{"compound": "L12 Ni3Ge", "space_group": "Pm-3m", "method": "LDA", "calculated E_g [eV]": 0.00}
{"compound": "rock-salt HfC", "system": "ε_biax = +2% in the (001) plane", "method": "GGA-PBEsol", "calculated E_g [eV]": 0.00}
{"compound": "Sr₂CdP₂", "space_group": "Ibam", "system": "in the unit cell of Sr₂ZnP₂", "method": "HSE06", "calculated E_g [eV]": 1.42}
{"compound": "TiO₂", "space_group": "Pnma", "method": "HSEsol", "calculated E_g [eV]": 4.49, "measured": "TiO2 (phase not stated): band gap 3.05 eV (above 800 K)"}
{"compound": "YAlO₃", "space_group": "R32", "system": "ε_biax = +2% in the (0001) plane", "method": "HSE06@PBE", "calculated E_g [eV]": 5.57}
{"compound": "4H-Ge", "system": "ε_biax = +2% in the (0001) plane", "method": "r²SCAN", "calculated E_g [eV]": 0.00}
{"compound": "KMoS₂", "space_group": "P1̄", "system": "uniaxial strain ∥ [100]: +2%", "method": "SCAN", "calculated E_g [eV]": 0.96}
{"compound": "Zn₃S₂Se", "space_group": "P3m1", "system": "ε_biax = -4.5% in the (0001) plane", "method": "PBE+D3(BJ)", "calculated E_g [eV]": 1.43}
{"compound": "In₃GaN₄", "space_group": "Pm", "method": "r²SCAN", "calculated E_g [eV]": 0.34}
{"compound": "wurtzite GaN", "space_group": "P63mc", "system": "-1% uniaxial strain along [0001]", "method": "HSE06@PBE", "calculated E_g [eV]": 3.25, "measured": "unstrained GaN (hexagonal, P63mc): band gap 3.4 eV"}
{"compound": "NaF", "space_group": "P6₃/mmc", "method": "GW (G₀W₀@PBEsol)", "calculated E_g [eV]": 9.92, "measured": "NaF (rock-salt, Fm-3m): band gap 12.0 eV (approximate)"}
{"compound": "Pb₃Hg₃S₂Se₄", "space_group": "P4mm", "system": "in the unit cell of Pb₃Cd₃S₂Se₄", "method": "GGA-PBE", "calculated E_g [eV]": 0.00}
{"compound": "LuLaTe6", "space_group": "Amm2", "system": "-2.4% uniaxial strain along [100]", "method": "vdW-DF-C09", "calculated E_g [eV]": 0.00}
{"compound": "PbSiGe2", "space_group": "Pmm2", "method": "r²SCAN", "calculated E_g [eV]": 0.00}
{"compound": "CdSnO₂", "space_group": "P2₁/m", "method": "LDA (VWN)", "calculated E_g [eV]": 0.55}
{"compound": "BiNbO4", "space_group": "Cmmm", "method": "WC", "calculated E_g [eV]": 1.39, "measured": "BiNbO4 (Pnna): band gap 3.08 eV (powder, diffuse reflectance)"}
{"compound": "HfZrSi₄", "space_group": "Pmma", "system": "ε_biax = -0.5% in the (010) plane", "method": "GGA-PBEsol", "calculated E_g [eV]": 0.00}
{"compound": "Ga₄PAsSb₂", "space_group": "Pm", "system": "uniaxial strain ∥ [100]: -1.2%", "method": "PBE+D3", "calculated E_g [eV]": 0.00}
{"compound": "Ga₃P₂As", "space_group": "P3m1", "method": "HSE06", "calculated E_g [eV]": 1.88}
{"compound": "LaYAl₂O₆", "space_group": "R32", "system": "uniaxial strain ∥ [112̄0]: +2.4%", "method": "PBE0+D3(BJ)-ATM", "remark": "doubtful: the cells may differ in a second way, such as a distortion that only some of them made, so their differences needn't come from the stated change", "calculated E_g [eV]": 6.63}
{"compound": "Cs₂InBiF₆", "space_group": "Fm3̄m", "method": "HSE06", "calculated E_g [eV]": 2.70}
{"compound": "Al₆PAs₃Sb₂", "space_group": "Pmm2", "system": "+2.4% [010] uniaxial strain, lateral dimensions fixed", "method": "HSE06@PBE", "calculated E_g [eV]": 1.34}
{"compound": "NbWS₃Se", "space_group": "P3m1", "system": "ε_biax = -1.6% in the (0001) plane", "method": "GFN1-xTB (tight binding)", "calculated E_g [eV]": 0.00}
{"compound": "AlN", "system": "uniaxial strain ∥ [112̄0]: -3%", "method": "GW (G₀W₀@PBE)", "calculated E_g [eV]": 5.85, "measured": "unstrained AlN (P63mc): band gap 6.0 eV (direct)"}
{"compound": "HfSnSiGeO₈", "space_group": "Cm", "method": "GGA-PBEsol", "calculated E_g [eV]": 2.22}
{"compound": "Sc2AlN3", "space_group": "Immm", "method": "HSE06", "calculated E_g [eV]": 1.54}
{"compound": "Y3GaN4", "space_group": "P3m1", "method": "r²SCAN", "calculated E_g [eV]": 1.13}
{"compound": "Ag₂Cd", "space_group": "P6₃/mmc", "method": "GGA-PBEsol", "calculated E_g [eV]": 0.00}
{"compound": "SiGe₃C₄", "space_group": "P4̄3m", "method": "r2SCAN+D3(BJ)", "calculated E_g [eV]": 2.04}
{"compound": "ScAlP₂", "space_group": "P3m1", "system": "at 2 gigapascals", "method": "LDA", "calculated E_g [eV]": 1.49}
{"compound": "Ca₂Ga₂O₅", "space_group": "Ima2", "method": "HSE06+D3(BJ)-ATM", "calculated E_g [eV]": 3.75}
{"compound": "GaAlAsP", "space_group": "Cm", "method": "r²SCAN", "calculated E_g [eV]": 1.80}